## chalcopyrite-type zinc tin antimonide, uniaxially strained by -1% along [110]
r2SCAN results
a: 6.280 angstrom
lattice parameter c: 12.73 angstrom
density: 5.657 g/cm3
mean nearest-neighbor separation: 2.684 angstrom
shortest center-to-vertex distance in the Sb coordination polyhedron: 2.636 angstrom
maximum first-shell Sb–neighbour separation r$_{max}$: 2.834 angstrom
measured: unstrained ZnSnSb2 (I-42d): a = 6.284, c = 12.556 Å (295 K, powder XRD); unstrained ZnSnSb2 (chalcopyrite, I-42d): density 5.752 g/cm³ (X-ray)

## GaAl$_{2}$PAs$_{2}$ (#71)
r2SCAN results
a: 3.631 angstrom
b: 5.195 angstrom
lattice parameter c: 11.29 angstrom
density: 4.748 g/cm3
mean nearest-neighbor separation: 2.559 angstrom

## Nb$_{2}$PtAl$_{3}$ (#65), (001) biaxial strain, ε = +2%
r2SCAN results
a: 3.708 angstrom
b: 12.51 angstrom
lattice parameter c: 4.173 angstrom
density: 7.923 g/cm3
mean nearest-neighbor separation: 2.758 angstrom
shortest center-to-vertex distance in the Pt coordination polyhedron: 2.729 angstrom

## ordered Sn$_{0.1}$Ge$_{0.3}$Si$_{0.6}$ (#119), uniaxially strained by -2% along [110]
r2SCAN results
a: 3.941 angstrom
lattice parameter c: 28.28 angstrom
density: 3.821 g/cm3
mean nearest-neighbor separation: 2.404 angstrom
shortest center-to-vertex distance in the Sn coordination polyhedron: 2.545 angstrom
maximum first-shell Sn–neighbour separation r$_{max}$: 2.545 angstrom